When PbSSnTe [#160] is calculated with DFT-PBE (remark: doubtful: the gap is so narrow that the bands may be inverted), the mean electron mass is 0.12 electron masses.
When the (010) surface of AlH3 [Pnnm] (11.0 Å film) is calculated with DFT-PBEsol, the ionization potential is 6.18 eV.
We ran DFT-PBEsol on Sb replacing Mg in CdMgSSe [#156] (on 1 of 9 sublattice sites) (remark: doubtful: the moment doesn't fit the electron count, so bands are partly filled on this k-mesh) and found that its net spin moment of the cell is 0.747 μB and its largest spin moment on one atom is 0.159 μB.
When the Al-Ni compound Al$_3$Ni$_2$ [#166] is calculated with DFT-PBEsol, the energy of formation is -0.35 eV per atom. When Al3Ni2 (hexagonal, P-3m1) is measured, the formation enthalpy is -282.4 kJ/mol (298 K).
When Nb2WMo3 [Cmm2] is calculated with PET-OMat-S (machine-learned potential), the shear modulus (Hill average) is 82.42 GPa and the Young's modulus (Hill average) is 220.5 GPa.
When a (11$\bar{2}$0)-oriented surface of Pb$_4$S$_2$SeTe [#160] (4.4-Å-thick slab) is calculated with DFT-PBE, the electron affinity is 3.24 eV.
We ran DFT (LDA) on Ir$_2$PtNiSi$_4$ (iridium platinum nickel silicide) [#6] and found that its density of states within about 0.4 eV of the Fermi level is 0.238 states/eV per atom.
We ran HSE06@PBE on a (1 1 0)-oriented surface of zinc blende gallium phosphide (9.6-Å-thick slab) and found that its ionization potential is 5.75 eV. Experiment gives it an ionisation energy of 5.95 eV ((110) face).
We ran rev-vdW-DF2 on Sn replacing Sb (site 1 of 2) in GeS$_4$Sb$_2$ [#160] (on 1 of 8 sublattice sites) and found that its lattice constant a is 3.847 Å, its lattice constant c is 37.77 Å, its mean distance from the doped site to its 6 nearest neighbours is 2.839 Å and its change in volume per atom is -0.628 %.
We ran DFT-PBE on a (1 0 0)-oriented surface of Sr-Ca-Mg-Pb compound SrCa$_2$MgPb$_2$ [#31] (7.6-Å-thick slab) and found that its surface energy is 0.54 J/m².
We ran HSE06@PBE on Na$_4$O$_8$SSe [#22] and found that its calculated band gap is 6.03 eV.
We ran DFT-PBEsol on ZrAsP [Pmc21] and found that its energy of formation is -0.98 eV per atom.
When ordered GeSe$_{0.5}$Te$_{0.5}$ [#8] is calculated with GLLB-SC (remark: doubtful), the mean electron mass is 0.22 electron masses.
When a (1 1 0)-oriented surface of ordered Hf$_{0.5}$Ti$_{0.5}$O$_2$ [#26] (7.1-Å-thick slab) is calculated with DFT-PBEsol, the calculated smallest direct gap is 3.568 eV.
When a (1 1 0)-oriented surface of B2 AuY (5.1-Å-thick slab) is calculated with revPBE (remark: doubtful: it includes the strain energy of another functional's geometry), the surface energy is 0.97 J/m².
We ran PBEsol+D3 on a (11$\bar{2}$0)-oriented surface of Al$_2$NP [#156] (7.0-Å-thick slab) and found that its ionization potential is 5.25 eV.